First-principles data

## BaMg2Ge2O7 (space group Cmcm)
r²SCAN, Reuss's bound at 300 K results
bulk modulus (Reuss bound) at 300 K calculated with r²SCAN: 78.3 GPa

## orthorhombic Sr2SnO4 (space group #64)
HSE06 results
calculated minimum direct band gap: 4.72 eV
calculated E_gap with SO coupling: 4.61 eV
lab value: optical gap 4.6 eV (roughly, at an unstated temperature, by optical absorption)

## tetragonal HfGaAlSi (space group #119)
r2SCAN results
ρ: 7.82 g cm⁻³
energy of cohesion: 4.67 eV atom⁻¹
electronic density of states at the Fermi level N(EF): 0.20 per eV per atom

## Tl2HfF6 (space group R3m)
r2SCAN results
net magnetization: 0.00 μB/atom

## monoclinic Tl2Cu2ZrS4 (space group #12), temperature: 300
Boltzmann equation in r²SCAN results
directionally averaged lattice thermal conductivity κL at 300 K from the r2SCAN phonon BTE: 0.87 W m⁻¹ K⁻¹

## SbSeI (space group F-43m)
HSE06 results
calculated minimum direct band gap: 2.07 eV

## monoclinic Tl2MnVBr6 (space group #14)
r²SCAN+U+rVV10 results
site magnetic moment (max.): 4.55 μ_B
magnetization: 0.33 T
energy of the lowest non-ferromagnetic order relative to the ferromagnetic state: 3 meV per magnetic atom

## trigonal MgSnGeTe3 (space group #156)
HSE06 results
calculated minimum direct band gap: 0.86 eV

## tetragonal CaTaWH6 (space group #107), element: H
PET-MAD, harmonic (on a structure that the potential relaxed and DFT didn't) results
wavenumber of the lowest-lying q = 0 optical phonon computed with an ML potential (negative for an unstable mode): 135 cm-1
ML-potential frequency of the top Gamma-point phonon excluding the LO shift: 1458 cm-1
lowest phonon frequency at cell-doubling wavevectors from a machine-learning potential (negative if imaginary): 48 cm-1
largest imaginary phonon frequency from a machine-learning potential (given as negative, 0 if none): 0 cm-1
phonon ω_max (MLIP): 1471 cm-1
average phonon frequency from a machine-learning interatomic potential: 856 cm-1

## tetragonal RbK2BN2 (space group #139)
r2SCAN results
cell volume per atom: 20.3 A^3/atom

## orthorhombic Sr3Pd3CdAs4 (space group #47)
r²SCAN, for the best-conducting or the mean polarisation results
lowest plasmon energy ħω_p (highest-conductivity or averaged polarization): 13.40 eV

## cubic K2AgAsCl6 (space group #225)
r²SCAN+rVV10 results
ρ: 2.97 g cm⁻³
energy relative to competing phases: 26 meV/atom
energy of cohesion: 2.99 eV atom⁻¹

## ScGeTe3 (space group R-3)
optB86b-vdW results
cell volume per atom: 30.6 A^3/atom

## orthorhombic LiLaGe2 (space group #62)
r²SCAN+rVV10 results
cell volume per atom: 21.4 A^3/atom
lab value: volume 21.35 Å³/atom (200 K, diffraction)

## tetragonal ThGeSb (space group #129)
r2SCAN results
ρ: 8.64 g cm⁻³
energy relative to competing phases: 167 meV/atom
energy of cohesion: 4.77 eV atom⁻¹
electronic density of states at the Fermi level N(EF): 0.51 per eV per atom

## monoclinic La2O(IO3)(IO4) (space group #7)
r²SCAN+rVV10 results
cell volume per atom: 15.1 A^3/atom